{"compound": "Au2P3", "space_group": "C2/m, no. 12", "method": "PET-MAD-S 1.6 (machine-learned potential)", "volume per atom [Å^3/atom]": 19.1, "measured": "volume 18.77 Å³/atom (diffraction)"}
{"compound": "Ag5CuSn2", "space_group": "Pm, no. 6", "method": "PET-OMat-S (machine-learned potential)", "volume per atom [Å^3/atom]": 18.7}
{"compound": "WMoS2Se2", "space_group": "P3m1", "system": "+2% uniaxial strain along [11-20]", "method": "PBE+D3(BJ)", "volume per atom [Å^3/atom]": 18.7}
{"compound": "Ga4Sb3Bi", "space_group": "P-43m", "system": "+0.8% biaxial strain in the (001) plane", "method": "DFT-PBE", "volume per atom [Å^3/atom]": 31.1}
{"compound": "WRu2Al", "space_group": "Fm-3m, no. 225", "method": "SevenNet-l3i5 (machine-learned potential)", "volume per atom [Å^3/atom]": 14.5}
{"compound": "HfCoNiSi2", "space_group": "I-4m2, no. 119", "system": "+0.75% biaxial strain in the (100) plane", "method": "DFT-PBEsol", "volume per atom [Å^3/atom]": 13.2}
{"compound": "FePtPdNi", "space_group": "Pmmm", "system": "-1.2% biaxial strain in the (001) plane", "method": "DFT-PBE", "volume per atom [Å^3/atom]": 13.5}
{"compound": "ordered Ga0.25Al0.75N", "space_group": "P3m1, no. 156", "method": "DFT (LDA)", "volume per atom [Å^3/atom]": 10.5}
{"compound": "hcp Rh", "space_group": "P63/mmc", "system": "+1% uniaxial strain along [0001]", "method": "PET-OMAD-S (machine-learned potential)", "volume per atom [Å^3/atom]": 13.5, "measured": "unstrained Rh (Fm-3m): volume 13.75 Å³/atom (diffraction)"}
{"compound": "CoAl", "space_group": "Pnma", "method": "SevenNet-l3i5 (machine-learned potential)", "volume per atom [Å^3/atom]": 12.2}
{"compound": "ZnHgSSe", "space_group": "P3m1", "method": "DFT-PBEsol", "volume per atom [Å^3/atom]": 23.8}
{"compound": "ReO3-type WO3", "method": "PET-MAD-S 1.6 (machine-learned potential)", "volume per atom [Å^3/atom]": 13.7, "measured": "WO3 (P21/c): volume 13.22 Å³/atom (diffraction)"}
{"compound": "CaMnPb2", "space_group": "I-4m2, no. 119", "system": "+1% biaxial strain in the (001) plane", "method": "SevenNet-l3i5 (machine-learned potential)", "volume per atom [Å^3/atom]": 26.9}
{"compound": "Si5Ge2CSn2", "space_group": "Imm2, no. 44", "system": "at 3 GPa", "method": "PET-MAD-S 1.6 (machine-learned potential)", "volume per atom [Å^3/atom]": 20.2}
{"compound": "In2SSe2", "space_group": "P-3m1, no. 164", "method": "PBE+D3(BJ)", "volume per atom [Å^3/atom]": 24.6}
{"compound": "Heusler Ni2MnSn", "space_group": "Fm-3m, no. 225", "system": "-1.6% biaxial strain in the (111) plane", "method": "DFT-PBEsol", "volume per atom [Å^3/atom]": 13.0, "measured": "unstrained Ni2MnSn (Fm-3m): volume 13.85 Å³/atom (diffraction)"}
{"compound": "inverse Heusler Ti2CoSi", "system": "+1% biaxial strain in the (001) plane", "method": "DFT (LDA)", "volume per atom [Å^3/atom]": 12.9}
{"compound": "GeSiO4", "space_group": "Cm", "system": "-2% biaxial strain in the (100) plane", "method": "PET-MAD-S 1.6 (machine-learned potential)", "volume per atom [Å^3/atom]": 18.1}
{"compound": "ReSSe", "space_group": "R3m, no. 160", "method": "DFT (LDA)", "volume per atom [Å^3/atom]": 17.7}
{"compound": "BiSbSeTe2", "space_group": "C2/m, no. 12", "system": "+1.6% biaxial strain in the (100) plane", "method": "PET-OMAD-S+D3(BJ) (machine-learned potential)", "volume per atom [Å^3/atom]": 29.2}
{"compound": "CoCuAl", "space_group": "P3m1, no. 156", "method": "MACE-MPA-0 (machine-learned potential)", "volume per atom [Å^3/atom]": 12.2}
{"compound": "In2Ga3P5", "space_group": "R3m", "method": "MACE-MPA-0 (machine-learned potential)", "volume per atom [Å^3/atom]": 23.2}
{"compound": "PtSi", "space_group": "P213, no. 198", "method": "DFT-PBEsol", "volume per atom [Å^3/atom]": 14.7, "measured": "PtSi (Pnma): volume 14.79 Å³/atom (diffraction)"}
{"compound": "Hf4AlSiC2", "space_group": "Pm, no. 6", "system": "at 20 GPa", "method": "CHGNet 0.3.0 (machine-learned potential)", "volume per atom [Å^3/atom]": 14.3}
{"compound": "Na2NiO2", "space_group": "Immm, no. 71", "system": "+1% uniaxial strain along [100]", "method": "DFT (r2SCAN)", "volume per atom [Å^3/atom]": 12.2, "measured": "unstrained Na2NiO2 (Cmc21): volume 11.84 Å³/atom (diffraction)"}
{"compound": "Ru5Co", "space_group": "P-3m1, no. 164", "system": "-3% biaxial strain in the (0001) plane", "method": "DFT-PBE", "volume per atom [Å^3/atom]": 12.8}
{"compound": "ordered Cd0.5Zn0.5Se0.5Te0.5", "space_group": "P3m1, no. 156", "system": "+0.75% biaxial strain in the (11-20) plane", "method": "DFT (LDA)", "volume per atom [Å^3/atom]": 27.8}
{"compound": "Li5NbO5", "space_group": "C2/m, no. 12", "method": "PET-OMAD-S+D3(BJ) (machine-learned potential)", "volume per atom [Å^3/atom]": 9.3}
{"compound": "InGa2P3", "space_group": "Imm2", "method": "rev-vdW-DF2", "volume per atom [Å^3/atom]": 22.5}
{"compound": "PdBi", "space_group": "P63/mmc, no. 194", "method": "DFT-PBE", "volume per atom [Å^3/atom]": 23.2, "measured": "volume 22.04 Å³/atom (diffraction)"}
{"compound": "In2AlAs3", "space_group": "Pm, no. 6", "system": "-2.4% uniaxial strain along [100]", "method": "DFT (r2SCAN)", "volume per atom [Å^3/atom]": 26.1}
{"compound": "Ga3Al3As5Sb", "space_group": "P3m1, no. 156", "method": "DFT (LDA)", "volume per atom [Å^3/atom]": 23.2}